DFT results

* CsAg2As (I41/amd): HSEsol formation energy per atom -0.19 eV atom⁻¹
* CsAuUSe3 (Cmcm): r²SCAN+rVV10 atomic volume 29.6 Å^3/atom
* RbNbCl6 (C2/c): PBE magnetic moment 0.00 μB per atom
* ZrLa2N2S2 (I4/mmm, no. 139): r²SCAN+rVV10 magnetic moment 0.00 μB per atom
* Al3Ni4Fe (Im-3m, no. 229): PBE magnetic moment 0.00 μB per atom
* Ta2VRh (Fm-3m): r2SCAN magnetic moment 0.00 μB per atom
* NiF3 (R-3, no. 148), element: Ni: PBEsol+U+V (U and V by linear response) largest atomic magnetic moment from PBEsol+U+V 1.73 μ_B
* BeO (P63/mmc, no. 194), nonmagnetic calculation: PBE atomic volume 9.6 Å^3/atom [experiment: BeO (P63mc): volume 6.90 Å³/atom (diffraction)]
* Co2Fe2CaB4 (P-4, no. 81): r2SCAN computed band gap 0.00 eV
* NbEuB4 (P6/mmm, no. 191): r2SCAN formation energy per atom -0.60 eV atom⁻¹
* InAuO2 (R-3m, no. 166): r²SCAN+rVV10 modulus of rigidity 35 GPa, modulus of elasticity 97 GPa
* Eu2H2(BH4)Cl (Cm): r²SCAN+U ΔE(2+ → 3+) 2.02 eV per ion, volume reduction of the trivalent state relative to the divalent state 3.4 %